According to HSE, ErOF (R-3m) has a cell volume per atom of 13.0 Å^3/atom. According to r²SCAN+D3(BJ)+SOC, InAlSb2 (#160) has a cell volume per atom of 31.7 Å^3/atom. At the HSE level, Ti3Fe2Zn (#123) (under 5 GPa) (remark: without LO-TO splitting) shows an ω_max(Γ) of 381 1/cm. At the r²SCAN level, Ca2SiO4 (#70) shows a calculated band gap E_g of 4.95 eV. According to HSE, AuGaSe2O8 (#12) (remark: doubtful) has a hole effective mass (harmonic mean over directions) of 5.292 mₑ. According to PBEsol+DMFT, Nb4GaSi (#97) has a calculated band gap E_g of 0.00 eV. According to LDA+U, MoPbO2 (#12) has a density of states within about 0.4 eV of the Fermi energy of 0.368 states/eV per atom and a highest spin magnetic moment among all atomic sites of 2.485 μ_B. At the r²SCAN level, Si (Ia-3) (-3% biaxial strain in the (001) plane) shows a density of 2.668 g/cm3, a mean NN distance of 2.311 Å, a shortest Si–neighbor distance in the first coordination shell of 2.311 Å, a longest center-to-vertex distance in the Si coordination polyhedron of 2.368 Å and an out-of-plane strain normal to (001) of 1.348 %. Experimentally, Si (Si-III (gamma), cubic, Ia-3) has a density of 2.559 g/cm³ (metastable, after pressure release). At the r²SCAN level, Ti2AgAl3 (Cmmm) shows a longest center-to-vertex distance in the Ag coordination polyhedron of 2.883 Å. At the MACE-MPA-0 (machine-learned potential) level, InCu2Ga3O6 (#12) shows a Debye temperature from elastic constants of 413.7 K. According to BEEF-vdW, Hf3ZrO (#221) has a cell volume per atom of 18.5 Å^3/atom. According to evGW0@r²SCAN, LiGaSe2 (#122) has a calculated minimum direct band gap of 3.908 eV. In experiments on LiGaSe2 (I-42d), the band gap is 3.4 eV (powder, optical band gap).